DFT results

r²SCAN predicts that Fe₅Ni (P4/mmm) (under uniaxial strain of -1.5% in the [001] direction) (remark: not the ground state) has an electronic density of states near the Fermi level (within about 0.2 eV) of 0.712 states/eV per atom, a near-E_F spin polarization of -62.77 %, a largest single-site spin moment (m_max) of 2.881 μB, a strain-induced change in total energy of 1.483 meV atom⁻¹ and a tension-positive uniaxial stress of -2.413 GPa.
PBEsol+SOC gives BaMnSnSb (Cmcm) (remark: doubtful: the result may owe much to the strain of another method's geometry) a net magnetic moment μ of 0.95 μB/atom.
optB88-vdW gives RbBr2 (I4/mmm) (remark: without LO-TO splitting) a highest phonon wavenumber at q = 0 (without LO–TO splitting) of 205 cm^-1.
r²SCAN gives ZrTi₅C₆ (P3̄m1) a unit-cell parameter a of 3.112 Å, a unit cell dimension c of 15.21 Å, a volumetric mass density of 5.241 g/cm³ and a mean nearest-neighbor separation of 2.190 Å.
HSE06 gives Cs4BeAs2 (R-3m) (remark: without LO-TO splitting) a highest phonon wavenumber at q = 0 (without LO–TO splitting) of 772 cm^-1.
HSE06 predicts that In5Al3Sb8 (Cm) has a calculated VBM–CBM gap of 0.94 eV.
PBEsol gives Zr₂Au₃ (P4/nmm) a frequency of the lowest Γ-point optical mode (negative values denote imaginary frequencies) of 43.40 cm^-1.
MACE-MPA-0 (machine-learned potential) predicts that WPd₃ (I4/mmm) (under 5 GPa pressure) has a frequency of the lowest Γ-point optical mode (negative values denote imaginary frequencies) of 101.2 cm^-1.
rMS-RPBEl gives SnV₃CGe₃ (P3m1) (at the lattice parameters of SnSi₃CGe₃) (remark: doubtful: the cell isn't fully relaxed) a net magnetic moment μ of 0.37 μB/atom.
r²SCAN predicts that rutile tin(IV) oxide (P4₂/mnm) (+1.5% biaxial (100) strain at constant perpendicular cell length) (remark: without LO-TO splitting) has a highest phonon wavenumber at q = 0 (without LO–TO splitting) of 728 cm^-1. Experiment gives unstrained SnO2 (rutile, P42/mnm) a highest zone-centre phonon of 779.2 cm⁻¹ (powder, Raman).
mBEEF predicts that HfPtSn₂S₈ (C2/m) (remark: doubtful: it includes the strain energy of another functional's geometry) has a ΔE_f of -0.69 eV atom⁻¹.
rev-vdW-DF2 predicts that AgCu₂SbTe₄ (I4̄2m) has an electronic density of states near the Fermi level (within about 0.2 eV) of 0.395 states/eV per atom.
PET-OMAD-S (machine-learned potential) gives calcite-type indium(III) borate a G_H of 74.07 GPa, a Hill Young's modulus E_H of 192.7 GPa, a single-crystal elastic constant C11 of 319.7 GPa, a single-crystal elastic constant C12 of 134.3 GPa, a single-crystal elastic constant C13 of 105.6 GPa and a single-crystal elastic constant C33 of 185.9 GPa.
optB88-vdW gives NbPt₂ (Immm) a volume per atom of 16.2 Å^3/atom. Experiment gives it a volume of 15.60 Å³/atom (diffraction).
QSGW gives MgZn₂WO₆ (R3) a calculated VBM–CBM gap of 5.38 eV.
WC gives MoPt2-type VPt2 (Immm) (+1% biaxial strain in the (001) plane) a calculated VBM–CBM gap of 0.00 eV.
PET-OMAD-S (machine-learned potential) predicts that CuPSe (Pnma) has a G_H of 29.03 GPa, a Hill Young's modulus E_H of 77.57 GPa, a Hill-averaged Poisson ratio of 0.336, a polycrystalline longitudinal sound velocity of 4.810 km/s, a v_t (polycrystal) of 2.389 km/s and a Θ_D (elastic) of 299.8 K.
r²SCAN gives CaIrGaAl (R3m) a phonon-limited basal-plane resistivity at room temperature of 13.19 μΩ·cm, a c-axis ρ_e-ph at room temperature of 300.0 μΩ·cm, a λ_ep of 0.372 and a 300 K electron mean free path of 10.33 nm.
HSE06+D3(BJ) predicts that Lu2PbBr2 (R-3m) (on the lattice of Lu2PbCl2) has an electronic density of states near the Fermi level (within about 0.2 eV) of 0.084 states/eV per atom.
rSCAN predicts that Ta₂W₃Ni (R3̄m) has an electronic density of states near the Fermi level (within about 0.2 eV) of 1.225 states/eV per atom.
r²SCAN gives Ca₂SbF (Pmmn) a directional harmonic mean hole mass ⟨1/m_h*⟩⁻¹ of 0.333 m_e.
HSE06 predicts that Ta₂VMo₂ (R3̄m) has a bulk modulus K of 232 GPa.
PBEsol gives Sn₃Si₄ (R3̄m) a frequency of the lowest Γ-point optical mode (negative values denote imaginary frequencies) of 31.80 cm^-1, a Tr(κ_L)/3 at room temperature of 31.25 W/(m K), a κ_ph(300 K) perpendicular to the c axis of 35.46 W/(m K), a lattice thermal conductivity in the c direction at room temperature of 22.83 W/(m K) and an isotopically pure lattice thermal conductivity κ_pure at room temperature, averaged over x, y and z of 34.87 W/(m K).
PBEsol gives Sn₂Pb₃GeTe₆ (P1) a bulk modulus K of 39 GPa.
PBEsol predicts that Zn2Ga3InO8 (R-3m) (remark: without LO-TO splitting) has a highest phonon wavenumber at q = 0 (without LO–TO splitting) of 650 cm^-1.
optB86b-vdW gives LiTa2NbO8 (Cm) (remark: doubtful: it includes the strain energy of another functional's geometry) a ΔE_f of -2.80 eV atom⁻¹.
WC gives BaMgTe2 (R-3m) a calculated minimum direct energy gap of 1.647 eV.
HSE06 gives BaSc2Te4 (Cccm) (on the lattice of BaIn2Te4) a mean nearest-neighbor separation of 2.899 Å and a Sc-site bond length averaged over the 4 nearest neighbours of 2.790 Å.
vdW-DF2 gives fcc copper a volume per atom of 13.0 Å^3/atom. In experiments on it, the volume is 11.81 Å³/atom (diffraction).
rev-vdW-DF2 predicts that ZrWS2Te2 (P3m1) has a frequency of the lowest Γ-point optical mode (negative values denote imaginary frequencies) of 18.38 cm^-1.
MS2 predicts that Li₂Nb₂Se₃S (P3m1) has a volume per atom of 17.4 Å^3/atom.
PBEsol predicts that CaGeF₆ (Fm3̄m) has a Hill-averaged Poisson ratio of 0.320.